Simulation summary

## BiZn2La4Eu in I4/mcm, #140
PBE+U results
net spin moment: 0.93 Bohr magnetons per atom

## ScGdTe2 in R-3m, #166, uniaxially strained by -1.6% along [1-100]
DFT (PBE) results
net spin moment: 1.69 Bohr magnetons per atom

## VTaSe5 in I4mm, #107, external pressure of 4.5 GPa
DFT (PBE) results
net spin moment: 0.00 Bohr magnetons per atom

## CuAg2Co in Pmm2, #25, external pressure of 3 GPa
WC results
net spin moment: 0.40 Bohr magnetons per atom

## HfTiV2O8 in Cmm2, -2.4% uniaxial strain along [100]
DFT (PBE) results
net spin moment: 0.17 Bohr magnetons per atom

## AlFeBi2O6 in R-3, #148
r2SCAN meta-GGA results
net spin moment: 0.50 Bohr magnetons per atom

## FeMnCa2Si2 in P-4m2, #115, applied [001]–[100] shear of +6.75%
DFT (PBEsol) results
net spin moment: 0.51 Bohr magnetons per atom

## PtCoB in Fmmm, #69
DFT (PBE) results
net spin moment: 0.37 Bohr magnetons per atom

## AgCo2 in I4/mmm, #139, -2.4% isotropic strain within the (001) plane
DFT (PBEsol) results
net spin moment: 1.04 Bohr magnetons per atom

## VWS2Se2 in P3m1, #156
r2SCAN+rVV10 results
net spin moment: 0.15 Bohr magnetons per atom

## PtNiPdFe in P4/mmm, #123, +2.4% isotropic strain within the (001) plane
WC results
net spin moment: 1.11 Bohr magnetons per atom

## AgTi3 in Pm-3m, #221, -2% isotropic strain within the (001) plane
r2SCAN meta-GGA results
net spin moment: 0.00 Bohr magnetons per atom

## VPtSe4 in C2/m
PBE+D3(BJ) results
net spin moment: 0.20 Bohr magnetons per atom

## Fe4Hf3Ge4 in Immm, #71
DFT (PBE) results
net spin moment: 0.50 Bohr magnetons per atom

## MgRuO3 in R-3, on the lattice of MgFeO3
DFT-LDA results
net spin moment: 0.00 Bohr magnetons per atom

## NiCoBr4, two-dimensional crystal, +0.75% in-plane biaxial strain
WC results
net spin moment: 0.83 Bohr magnetons per atom

## FeCo in Cmmm, #65, -2% isotropic strain within the (001) plane
DFT (PBEsol) results
net spin moment: 2.14 Bohr magnetons per atom
experiment: unstrained FeCo (ordered CsCl type, Pm-3m): saturation moment per atom = 2.5 μB (298 K, atomically ordered, approximate value)

## NiMnCl4 in Cmmm, #65
DFT (PBE) results
net spin moment: 0.50 Bohr magnetons per atom

## Ni12Lu2P7 in P-6, #174
DFT (PBE) results
net spin moment: 0.00 Bohr magnetons per atom

## perovskite calcium manganese oxide in Pnma, #62, ferromagnetic
DFT-LDA results
net spin moment: 0.60 Bohr magnetons per atom

## Nb3Ru3CN5 in P4mm, #99
r2SCAN meta-GGA results
net spin moment: 0.05 Bohr magnetons per atom

## Ba3Re2NiO9 in P63/mmc
PBE+U results
net spin moment: 0.27 Bohr magnetons per atom

## C1b PtMnSb
DFT-LDA results
net spin moment: 1.34 Bohr magnetons per atom
experiment: net moment = 1.37 μB/atom (at 2 K, by SQUID magnetometry, on a single crystal)

## ZnCdNiFe in Pmm2, #25, -1.2% isotropic strain within the (001) plane
DFT (PBE) results
net spin moment: 0.73 Bohr magnetons per atom